Formula	Symmetry	Case	Theory	Remark	Workfunction [eV]	lab value
orthorhombic HfTiNbN$_{3}$(010) surface	Imm2	film 4.4 angstroms in thickness	DFT (r2SCAN)	-	2.63	-
epsilon-FeSi(001) surface	P2$_{1}$3	film 11.2 angstroms in thickness	DFT-PBEsol	doubtful	4.64	-
orthorhombic HfZrSi$_{2}$(010) surface	Pmc2$_{1}$	film 10.5 angstroms in thickness	DFT (r2SCAN)	-	3.89	-
WC-type NbN(11$\bar{2}$0) surface	-	film 8.8 angstroms in thickness	DFT-PBEsol	-	4.16	NbN (phase not stated): work function 3.92 eV
tetragonal CuSe	P4/nmm	two-dimensional (2D) nanosheet, 1 monolayer	PBEsol+D3(BJ)+SOC	-	5.62	-
orthorhombic PtNiGe$_{2}$(100) surface	Pmn2$_{1}$	film 5.4 angstroms in thickness	DFT-PBEsol	-	4.64	-
hcp Y	P63/mmc	(11-20) surface, 9.0 Å film	DFT-PBE	-	2.94	Y (P63/mmc): work function 3.1 eV (photoelectric measurement)
cubic NiAsSe(001) surface	P2$_{1}$3	film 11.8 angstroms in thickness	DFT (r2SCAN)	-	4.99	-
cubic InTe(110) surface	Fm$\bar{3}$m	film 13.1 angstroms in thickness	DFT-PBEsol	-	4.37	-
orthorhombic PtGe(001) surface	-	film 9.1 angstroms in thickness	DFT-PBEsol	-	4.76	-
HfTa2Ge6	C222	(001) surface, 20.5 Å film	DFT (r2SCAN)	-	4.26	-
monoclinic W$_{3}$GeSi$_{5}$(001) surface	C2	film 19.9 angstroms in thickness	DFT-PBE	-	4.46	-
monoclinic Ta$_{4}$NbC$_{5}$(100) surface	C2/m	film 13.7 angstroms in thickness	DFT (r2SCAN)	-	4.18	-
tetragonal PtPdSi(100) surface	I$\bar{4}$m2	film 4.0 angstroms in thickness	DFT-PBE	-	5.11	-
Mn3Sn	P63/mmc	(0001) surface, 6.5 Å film	DFT-PBE	-	4.27	-
tetragonal Hf$_{4}$N$_{3}$(100) surface	I4/mmm	film 9.0 angstroms in thickness	DFT (r2SCAN)	-	2.82	-